Formula; Space group; System; Functional; Remark; Result; expt.
orthorhombic CdO3Ti; Pnma, no. 62; -; HSE06; -; computed energy gap 3.73 eV; band gap 2.8 eV (powder, diffuse reflectance)
CaCu5O12V2; P2, no. 3; -; r²SCAN; the magnetic order is undecided; net spin moment 0.00 μB per atom; -
B4IrNb5; Pmmn, no. 59; -; r²SCAN; -; E_form -0.73 eV/atom; -
La2NiSi; P21/m, no. 11; -; r²SCAN; -; incompressibility 66 GPa; -
FeSbSe; P21/c, no. 14; -; optB88-vdW; -; "volumetric mass density 7.70 g/cm³; signed distance to the hull of all other phases (positive above) -70 meV atom⁻¹"; density 7.65 g/cm³ (arsenopyrite type, 298 K, X-ray density)
Nb9Ni11Sn11; C2, no. 5; -; r²SCAN; -; net spin moment 0.00 μB per atom; -
BiCu7O14Sc6; R-3, no. 148; -; HSE06; -; computed energy gap including spin-orbit interaction 3.29 eV; -
CoVO4; Cc; -; r2SCAN+U; -; incompressibility 190 GPa; -
Hf5N4Pb2; P-3m1, no. 164; -; r2SCAN+rVV10; -; net spin moment 0.00 μB per atom; -
BiNaSc; I4/mmm, no. 139; -; r2SCAN+rVV10; -; "modulus of rigidity (G) 16 GPa; E-modulus 41 GPa"; -
TaVO5; Pnma; -; DD-r2SCANH with spin-orbit coupling; -; DD-r²SCANH direct–fundamental gap difference Eg,dir − Eg 0.02 eV; -
GaP2Te4Zr4 (001) surface; P2/m, no. 10; -; r²SCAN; -; workfunction 4.22 eV; -
NaO4ScSi; Pnma, no. 62; -; HSE06; -; net spin moment 0.00 μB per atom; -
LuOs3ReTa3; R-3m, no. 166; -; r²SCAN; -; E_form -0.38 eV/atom; -
CuGd3O6; P-1, no. 2; -; r2SCAN+U; -; net spin moment 0.00 μB per atom; -
B4N12NaSr11; P4/mmm, no. 123; neutral vacancy on the N sublattice, N-rich; r²SCAN; -; formation energy 0.30 eV; -
AgAuSe (12-1) surface; P21/m, no. 11; -; r²SCAN; -; surface energy γ 0.27 J/m^2; -
Ba2BiO6Zn; Fm-3m, no. 225; -; r²SCAN; -; "maximum local magnetic moment 0.15 μB; magnetic polarization J 0.08 T; spin polarization ratio at the Fermi energy (absolute value) 78 %; magnetic energy difference ΔE = E_other − EFM (lowest-energy other order) 15 meV per magnetic atom"; -
AcCuSb2; I4/mmm, no. 139; -; PBEsol; -; "modulus of rigidity (G) 28 GPa; E-modulus 74 GPa"; -
InSe2; C2/m; -; r2SCAN+rVV10; -; E_form -0.51 eV/atom; -
norbergite-type Al3BO6 (121) surface; -; -; r²SCAN; -; surface energy γ 1.77 J/m^2; -
BaCu2S4Th; C2/m, no. 12; -; r²SCAN; -; net spin moment 0.00 μB per atom; -
CsRuIrGeAs; Imm2; -; r²SCAN; -; net spin moment 0.00 μB per atom; -
AlPt5Si; P4/mmm, no. 123; -; r²SCAN; -; "modulus of rigidity (G) 93 GPa; E-modulus 246 GPa"; -
Cd6Cs4S9; P1, no. 1; -; G0W0@r2SCAN (with r2SCAN's spin-orbit coupling added); -; "minimum vertical band gap from one-shot GW with spin-orbit coupling 3.39 eV; computed Eg,dir − Eg (G0W0+SOC) 0.02 eV"; -
Ga5V5O20·H2O; P1, no. 1; -; r²SCAN; -; atomic volume 17.0 Å^3/atom; -
Ta2Zr; P-3m1, no. 164; -; r²SCAN; -; "volumetric mass density 12.89 g/cm³; signed distance to the hull of all other phases (positive above) 129 meV atom⁻¹; cohesive energy 7.08 eV/atom; Fermi-level density of states 1.47 per eV per atom"; -
LiMn3Sb2; P4/nmm, no. 129; -; r²SCAN; -; "modulus of rigidity (G) 26 GPa; E-modulus 66 GPa"; -
O36Sr11Tl2Zn23; P1, no. 1; -; HSE06; -; computed energy gap 2.19 eV; -
Li4AlO2; R-3m; -; r²SCAN; -; atomic volume 12.5 Å^3/atom; -
Pb2Te3Tl2; R-3m, no. 166; -; r2SCAN+rVV10; -; atomic volume 35.2 Å^3/atom; -
In2N3Ti4; R-3m, no. 166; neutral vacancy on the In sublattice; LDA; -; M_tot(with vacancy) − M_tot(pristine) 0.00 μB; -